Calculations on PtNi7 (space group P-6m2) (+1.2% (0001) biaxial strain) with MEAM (force field) yield a mean atomic volume of 11.7 Å3/atom.
Calculations on Mn2Fe5Ni (space group Imm2) with MEAM (force field) yield a mean atomic volume of 11.8 Å3/atom.
With SevenNet-0 (machine-learned potential), we obtain for Ca2Cu3PdGe2P2 (space group C2) (+1.6% (001) biaxial strain) a mean atomic volume of 17.3 Å3/atom.
Calculations on InPb2 (space group I4/mmm) with vdW-DF3-opt1 yield a mean atomic volume of 29.4 Å3/atom.
With MACE-MPA-0 (machine-learned potential), we obtain for Co3Zn2 (space group P4/mmm) a mean atomic volume of 12.0 Å3/atom.
With optB88-vdW, we obtain for TaAl (space group Pm-3m) a mean atomic volume of 16.8 Å3/atom.
With DFT-HSE06, we obtain for In5Sb3As2 (space group C2) a mean atomic volume of 32.2 Å3/atom.
With PET-OMat-S (machine-learned potential), we obtain for Hf2WCo3AlGe2 (space group Pm) a mean atomic volume of 14.7 Å3/atom.
With sX-LDA, we obtain for CsKTeSe (space group P3m1) a mean atomic volume of 40.7 Å3/atom.
With DFT-PBEsol, we obtain for MnFe6Al5 (space group Cmmm) (-2% (001) biaxial strain) a mean atomic volume of 11.1 Å3/atom.
Calculations on K2AuCuTe2 (space group C2/m) with PET-OMat-S+D3(BJ) (machine-learned potential) yield a mean atomic volume of 33.8 Å3/atom.
With DFT (LDA), we obtain for CsNO2 (space group P3121) a mean atomic volume of 17.7 Å3/atom.
Calculations on Ga2InAs3 (space group Cmc2_1) with DFT-PBEsol yield a mean atomic volume of 24.5 Å3/atom.
Calculations on NaAlW2O8 (sodium aluminum double tungstate) (space group P-3m1) with DFT-r2SCAN yield a mean atomic volume of 13.9 Å3/atom.
Calculations on C4MnNS5 (space group C2/c) (at 1 GPa) with rVV10 yield a mean atomic volume of 20.3 Å3/atom.
Calculations on Eu2Au4AgSn3 (space group P-4m2) with DFT-r2SCAN yield a mean atomic volume of 24.0 Å3/atom.
With DFT-PBEsol, we obtain for ordered FeSi4As1.5P2.5 (space group P1) (P1 ordering, 42% unlike pairs) a mean atomic volume of 16.3 Å3/atom.
Calculations on Sc5AsTe4 (space group Immm) with DFT (LDA) yield a mean atomic volume of 22.9 Å3/atom.
Calculations on Sc2Ni2Se7 (space group Fd-3m) with DFT-r2SCAN yield a mean atomic volume of 20.5 Å3/atom.
Experimentally, CdO (Fm-3m) has a volume of 12.94 Å³/atom (diffraction). Calculations on rock-salt cadmium monoxide with SCAN yield a mean atomic volume of 13.1 Å3/atom.
Calculations on GaBAs2 (space group Pmc2_1) with vdW-DF3-opt2 yield a mean atomic volume of 18.1 Å3/atom.
Calculations on W3MoO12 (space group Pmmm) (-1.6% biaxial strain in the (010) plane) with DFT-PBEsol yield a mean atomic volume of 13.5 Å3/atom.
In the lab, PtZr (Pm-3m) shows a volume of 18.13 Å³/atom (diffraction). With DFT-r2SCAN, we obtain for beta-PtZr a mean atomic volume of 18.7 Å3/atom.
With DFT-PBEsol, we obtain for Mo8Cr (space group I4/mmm) (+1% (001) biaxial strain) a mean atomic volume of 15.1 Å3/atom.
With r²SCAN+D3(BJ), we obtain for C7H6N4O (space group P-1) a mean atomic volume of 10.0 Å3/atom.
With DFT-PBEsol, we obtain for UPt4Cu (space group F-43m) a mean atomic volume of 16.7 Å3/atom.
With PET-OMat-S (machine-learned potential), we obtain for ordered In0.75Ga0.25As (space group I4/mmm) (at 0.5 GPa) a mean atomic volume of 22.7 Å3/atom.
With DFT-r2SCAN, we obtain for Hf5Se3S (space group Cm) a mean atomic volume of 20.7 Å3/atom.
With DFT-PBEsol, we obtain for MnCo3Ga2 (space group P-3m1) a mean atomic volume of 11.3 Å3/atom.
With DFT-r2SCAN, we obtain for Cd3Zn3Se5Te (space group P3m1) a mean atomic volume of 26.8 Å3/atom.
With PET-OMat-S (machine-learned potential), we obtain for Nb8Mn (space group Fmmm) (at 4 GPa) a mean atomic volume of 17.1 Å3/atom.
Measurements on CuInS2 (I-42d) find a volume of 21.22 Å³/atom (diffraction). Calculations on CuAu-ordered copper indium disulfide (space group P-4m2) with DFT-r2SCAN yield a mean atomic volume of 21.2 Å3/atom.